Calculated properties

HSE06 gives CeTeCl (space group Pnma, orthorhombic) a theoretical E$_g$^dir of 1.49 eV. In experiments on AlAs (F-43m), the band gap is 2.16 eV (approximate). In experiments on AlAs (zincblende, F-43m), the smallest direct gap is 3.14 eV (300 K, transmission). HSE06 gives wurtzite AlAs (space group P6$_3$mc, hexagonal) a theoretical E$_g$^dir of 2.55 eV and a theoretical band-gap energy (incl. SOC) of 2.29 eV. HSE06 predicts that Ce₄PdO₉ (space group Fmmm) has a theoretical E$_g$^dir of 2.33 eV. HSE06 predicts that TlHf₂N₃ (space group P3̄m1) has a theoretical E$_g$^dir of 1.74 eV. HSE06 gives ThSiC$_2$ (space group I$\bar{4}$2d, tetragonal) a theoretical E$_g$^dir of 0.91 eV and a theoretical band-gap energy (incl. SOC) of 0.86 eV. HSE06 gives GaSiS (space group R-3m) a theoretical E$_g$^dir of 1.76 eV and a theoretical band-gap energy (incl. SOC) of 1.75 eV. When Sr2Si5N8 (Pmn21) is measured, the optical gap is 4.68 eV (at an unstated temperature, by diffuse reflection, on a powder). HSE06 predicts that Sr2Si5N8 (space group Cc) has a theoretical E$_g$^dir of 4.85 eV. HSE06 gives MgTiTeO6 (space group P-31c) a theoretical E$_g$^dir of 4.31 eV and a theoretical band-gap energy (incl. SOC) of 4.26 eV. HSE06 gives K2HgAs6O15 (space group P3) a theoretical E$_g$^dir of 3.27 eV. HSE06 predicts that VCuK$_2$Se$_4$ (space group Fddd, orthorhombic) has a theoretical E$_g$^dir of 2.10 eV and a theoretical band-gap energy (incl. SOC) of 1.90 eV. HSE06 gives ZrSnO3 (space group R-3) a theoretical E$_g$^dir of 4.05 eV. r²SCAN predicts that Li$_2$C$_2$ (space group Immm, orthorhombic) has a theoretical E$_g$^dir of 3.98 eV.